First-principles data

NbVCSi (P4/mmm) by MACE-MPA-0 (machine-learned potential) → shear modulus (Hill average) 82.96 GPa, Young's modulus (Hill average) 215.2 GPa, elastic constant C11 379.5 GPa, elastic constant C12 261.5 GPa, elastic constant C13 35.99 GPa, elastic constant C33 272.2 GPa
Ga6AlAs3Sb4 (R3m) by PET-OMat-S (machine-learned potential) → shear modulus (Hill average) 30.23 GPa, Young's modulus (Hill average) 75.38 GPa, elastic constant C11 93.93 GPa, elastic constant C12 29.56 GPa, elastic constant C13 23.83 GPa, elastic constant C33 104.0 GPa
Al4P3As (R3m) by GFN1-xTB (tight binding) → shear modulus (Hill average) 35.52 GPa, Young's modulus (Hill average) 90.96 GPa, elastic constant C11 124.5 GPa, elastic constant C12 45.53 GPa, elastic constant C13 37.09 GPa, elastic constant C33 132.6 GPa
In4AlBAs6 (C222) by PET-OMAD-S (machine-learned potential) → shear modulus (Hill average) 30.87 GPa, Young's modulus (Hill average) 79.79 GPa
Ge5C3 (P-43m) by GFN1-xTB (tight binding) → shear modulus (Hill average) 67.57 GPa, Young's modulus (Hill average) 170.8 GPa, elastic constant C11 192.5 GPa, elastic constant C12 84.63 GPa, elastic constant C44 78.56 GPa, Poisson's ratio (Hill average) 0.264
Co7Ni (Pmm2) by PET-OMat-S (machine-learned potential) → shear modulus (Hill average) 94.89 GPa, Young's modulus (Hill average) 236.5 GPa, Poisson's ratio (Hill average) 0.246, longitudinal speed of sound in a polycrystal 5.577 km/s, transverse speed of sound in a polycrystal 3.236 km/s, elastic Debye temperature 483.7 K
Ni2Ge3 (P-3m1) by PET-OMat-S (machine-learned potential) (remark: doubtful: it relaxed to a cell whose proportions differ from the given one's by over 8%) → shear modulus (Hill average) 15.53 GPa, Young's modulus (Hill average) 44.52 GPa, elastic constant C11 126.9 GPa, elastic constant C12 98.40 GPa, elastic constant C13 98.29 GPa, elastic constant C33 159.5 GPa
Hf3ZrCN3 (Pmm2) by PET-MAD-S 1.6 (machine-learned potential) → shear modulus (Hill average) 148.6 GPa, Young's modulus (Hill average) 363.4 GPa, Poisson's ratio (Hill average) 0.223, longitudinal speed of sound in a polycrystal 5.947 km/s, transverse speed of sound in a polycrystal 3.552 km/s, elastic Debye temperature 511.3 K
L12 LaTl3 by PET-OMat-S (machine-learned potential) → shear modulus (Hill average) 18.69 GPa, Young's modulus (Hill average) 49.01 GPa, elastic constant C11 60.75 GPa, elastic constant C12 34.57 GPa, elastic constant C44 23.72 GPa
CsCl-type cobalt aluminide by EAM (force field) → shear modulus (Hill average) 30.33 GPa, Young's modulus (Hill average) 84.49 GPa, elastic constant C11 140.6 GPa, elastic constant C12 126.8 GPa, elastic constant C44 71.41 GPa [observed: Young's modulus 300 GPa]
Fe2PdNi (P4/mmm) by EAM (force field) (remark: doubtful: it relaxed to a cell whose proportions differ from the given one's by over 8%) → shear modulus (Hill average) 47.16 GPa, Young's modulus (Hill average) 128.2 GPa, elastic constant C11 178.4 GPa, elastic constant C12 144.5 GPa, elastic constant C13 142.2 GPa, elastic constant C33 158.9 GPa
Ga3P2Sb (P3m1), at the lattice parameters of Ga3As2Sb by SevenNet-0 (machine-learned potential) → shear modulus (Hill average) 21.41 GPa, Young's modulus (Hill average) 50.82 GPa, elastic constant C11 57.50 GPa, elastic constant C12 14.60 GPa, elastic constant C13 11.03 GPa, elastic constant C33 55.14 GPa
L12 Ni3Ge (Pm-3m) by PET-OMat-S (machine-learned potential) → shear modulus (Hill average) 87.68 GPa, Young's modulus (Hill average) 227.9 GPa, elastic constant C11 275.1 GPa, elastic constant C12 147.1 GPa, elastic constant C44 108.3 GPa, Poisson's ratio (Hill average) 0.300 [observed: C11 263 GPa (L12), C12 143 GPa (single crystal), C44 103 GPa (single crystal)]
CdZnSSe (R3m) by Stillinger-Weber (force field) → shear modulus (Hill average) 37.58 GPa, Young's modulus (Hill average) 95.14 GPa, elastic constant C11 119.7 GPa, elastic constant C12 41.05 GPa, elastic constant C13 39.79 GPa, elastic constant C33 128.6 GPa
AuNi3 (Pm-3m) by EAM (force field) → shear modulus (Hill average) 49.66 GPa, Young's modulus (Hill average) 133.8 GPa, elastic constant C11 182.9 GPa, elastic constant C12 127.2 GPa, elastic constant C44 73.11 GPa, Poisson's ratio (Hill average) 0.347
Ba2Te3 (I41md) by MACE-MPA-0 (machine-learned potential) → shear modulus (Hill average) 12.17 GPa, Young's modulus (Hill average) 31.81 GPa, elastic constant C11 58.75 GPa, elastic constant C12 4.45 GPa, elastic constant C13 17.44 GPa, elastic constant C33 51.73 GPa
Nb3TiC3Si (P3m1) by MACE-MPA-0 (machine-learned potential) → shear modulus (Hill average) 119.8 GPa, Young's modulus (Hill average) 305.0 GPa, elastic constant C11 391.9 GPa, elastic constant C12 150.9 GPa, elastic constant C13 161.6 GPa, elastic constant C33 298.1 GPa
PdNiSn2 (P-3m1) by SevenNet-0 (machine-learned potential) → shear modulus (Hill average) 17.38 GPa, Young's modulus (Hill average) 49.48 GPa, elastic constant C11 117.2 GPa, elastic constant C12 99.36 GPa, elastic constant C13 95.67 GPa, elastic constant C33 158.3 GPa
MnZnO2 (I41/amd) by MACE-MPA-0 (machine-learned potential) → shear modulus (Hill average) 57.98 GPa, Young's modulus (Hill average) 156.2 GPa, elastic constant C11 213.4 GPa, elastic constant C12 138.7 GPa, elastic constant C13 147.5 GPa, elastic constant C33 239.4 GPa
disilicon carbide (Si2C) (Fd-3m) by PET-OMat-S (machine-learned potential) → shear modulus (Hill average) 67.65 GPa, Young's modulus (Hill average) 166.0 GPa, elastic constant C11 193.9 GPa, elastic constant C12 54.96 GPa, elastic constant C44 66.47 GPa
SrZrN2 (R-3m) by PET-OMat-S (machine-learned potential) → shear modulus (Hill average) 102.8 GPa, Young's modulus (Hill average) 249.5 GPa, elastic constant C11 293.8 GPa, elastic constant C12 80.57 GPa, elastic constant C13 62.96 GPa, elastic constant C33 306.1 GPa
tetragonal BiOBr (P4/nmm) by DFT (LDA) → shear modulus (Hill average) 29.80 GPa, Young's modulus (Hill average) 74.87 GPa, elastic constant C11 130.7 GPa, elastic constant C12 66.91 GPa, elastic constant C13 32.63 GPa
Y2ScInN4 (R3m) by SevenNet-l3i5 (machine-learned potential) → shear modulus (Hill average) 88.88 GPa, Young's modulus (Hill average) 228.0 GPa, elastic constant C11 309.1 GPa, elastic constant C12 120.7 GPa, elastic constant C13 102.3 GPa, elastic constant C33 305.6 GPa
In2GaSb3 (Cm) by DFT-PBE (remark: doubtful) → shear modulus (Hill average) 21.02 GPa, Young's modulus (Hill average) 53.37 GPa, Poisson's ratio (Hill average) 0.270, Vickers hardness (empirical estimate) 3.174 GPa, longitudinal speed of sound in a polycrystal 3.524 km/s, transverse speed of sound in a polycrystal 1.978 km/s